IrCs2F5 (space group P4/mmm) was studied in DFT (PBEsol), where its VRH shear modulus G equals 11.51 GPa, its Young's modulus (Voigt–Reuss–Hill average) equals 29.77 GPa, its elastic stiffness constant C11 equals 30.33 GPa, its elastic stiffness constant C12 equals 11.78 GPa, its elastic stiffness constant C13 equals 14.72 GPa and its elastic stiffness constant C33 equals 103.9 GPa.

Cu7LiO4 (space group C2/m) was studied in AM05, where its electron band mass equals 2.17 m0.

Within DFT (r2SCAN), ZrKS2 (space group R-3m) is found to have a DOS within ~0.2 eV of EF of 0.450 states/eV per atom, a ⟨vF⟩ of 4.710 10⁵ m/s, a VRH shear modulus G of 38.64 GPa, a Young's modulus (Voigt–Reuss–Hill average) of 95.77 GPa, an elastic stiffness constant C11 of 119.6 GPa and an elastic stiffness constant C12 of 30.88 GPa.

NbCoNiAl (space group F-43m) (-1.5% biaxial strain in the (001) plane, other dimensions held) was studied in revTPSS, where its net magnetic moment μ equals 0.29 μB per atom.

Within DFT (LDA), Zr4AsSe5 (space group C2/m) ((001)-plane biaxial strain: +1.2%) is found to have a DOS within ~0.2 eV of EF of 0.430 states/eV per atom.

Ga5P2AsSb2 (space group I-4m2) was studied in DFT (PBEsol), where its bulk elastic modulus equals 66 GPa.

CuAu7 (space group I4/mmm) was studied in EAM (force field), where its VRH shear modulus G equals 32.20 GPa, its Young's modulus (Voigt–Reuss–Hill average) equals 90.65 GPa, its elastic stiffness constant C11 equals 187.6 GPa, its elastic stiffness constant C12 equals 152.2 GPa, its elastic stiffness constant C13 equals 152.4 GPa and its elastic stiffness constant C33 equals 186.4 GPa.

C6N6O3 (space group P21) (under 2 GPa pressure) was studied in r2SCAN+D3(BJ), where its mean atomic volume equals 11.4 Å^3/atom.

In the lab, FeB (Pnma) shows a volume of 8.23 Å³/atom (300 K, diffraction). FeB (space group P-6m2) was studied in hybrid DFT (HSE06), where its mean atomic volume equals 7.8 Å^3/atom.

Within r2SCAN+D3(BJ), C6H8Cl6Cu2N4 (space group P-1) ((001)-plane biaxial strain: -1.6%) (remark: not the ground state) is found to have a net magnetic moment μ of 0.08 μB per atom.

Pb4CdSe5 (space group I4/mmm) was studied in DFT (r2SCAN), where its enthalpy of formation equals -0.66 eV/atom.

NbW5Ta6 (space group Immm) ((001)-plane biaxial strain: -1%) was studied in N12, where its DOS within ~0.4 eV of EF equals 0.878 states/eV per atom.

Sc2LaSi4 (space group Immm) was studied in DFT (r2SCAN), where its mean atomic volume equals 19.6 Å^3/atom.

C4H8N2O2Se (space group P-1) ((010)-plane biaxial strain: -0.5%) was studied in PET-MAD-S 1.6+D3(BJ) (machine-learned potential), where its mean atomic volume equals 9.6 Å^3/atom.

Within PET-OMAD-S (machine-learned potential), Al5As4Bi (space group I-4) is found to have a mean atomic volume of 24.4 Å^3/atom.

Within DFT (PBEsol), K2NaBi (space group P63/mmc) (remark: without LO-TO splitting) is found to have a top zone-centre optical mode of 146 cm^-1.

BiYO4 (space group I41/amd) was studied in DFT (PBEsol) (remark: doubtful: two programs disagree under PBEsol), where its calculated min. direct gap equals 0.869 eV.

Within DFT (PBEsol), NiCs2BrCl5 (space group I4mm) ((001)-plane biaxial strain: +1.2%) is found to have an energy difference ΔE with respect to the unstrained lattice of 0.349 meV atom⁻¹ and an avg. in-plane stress (+ = tension) of 0.226 GPa.

In experiments on ZnS (P63mc), the band gap is 3.85 eV (4H). Within DFT (r2SCAN), 4H-ZnS (P63mc symmetry prior to optimization) is found to have a calculated min. direct gap of 2.741 eV.

Al3N2P (space group Cmc21) (on the lattice of Ga3N2P) was studied in DFT (r2SCAN) (remark: doubtful), where its directionally averaged hole effective mass (harmonic mean) equals 2.243 m0.

Within DFT (PBEsol), Ni5HfSc4 (space group P4/mmm) is found to have a DOS within ~0.2 eV of EF of 0.747 states/eV per atom.

Within hybrid DFT (HSE06), InAl5P2As4 (space group P3m1) (+2% uniaxial deformation along [1-100]) is found to have a mean transverse normal strain of -0.487 %.

Within DFT (LDA), Mg2MnCdSeTe3 (space group Pm) (remark: not the ground state) is found to have a maximum spin magnetic moment on a single atom of 4.601 μ_B.

Hf7AlC2N2 (space group Pmm2) was studied in BEEF-vdW, where its mean atomic volume equals 15.5 Å^3/atom.

Within N12, MnCd4S4Se (space group I-4) (opposite spins on successive (101) layers) is found to have a calculated E_gap of 0.98 eV.

Ni2CrMg5O8 (space group P4/mmm) was studied in DFT (PBEsol), where its enthalpy of formation equals -2.05 eV/atom.

Within r2SCAN+SOC, CuGe2As3 (space group Imm2) is found to have a mean atomic volume of 22.0 Å^3/atom.

Within HISS, SrPtSn2Ge (space group I4mm) (remark: without LO-TO splitting) is found to have a top zone-centre optical mode of 230 cm^-1.

Within DFT (r2SCAN), Al5InP6 (space group C222) (-2.25% (001) biaxial strain, out-of-plane dimension fixed) is found to have a mean nearest-neighbor separation of 2.348 Å, a minimum first-shell distance around P of 2.330 Å and a longest P–neighbour distance in the first coordination sphere of 2.490 Å.

Cu8Pb (space group I4/mmm) was studied in SCAN+rVV10, where its DOS within ~0.2 eV of EF equals 0.286 states/eV per atom.

Within DFT (PBEsol), Cd2Ba2As2O (space group I4/mmm) is found to have a mean atomic volume of 25.1 Å^3/atom.

C12H14N4O6Zn (space group P-1) (under 2 GPa pressure) was studied in r2SCAN+D3(BJ), where its electron band mass equals 1.57 m0.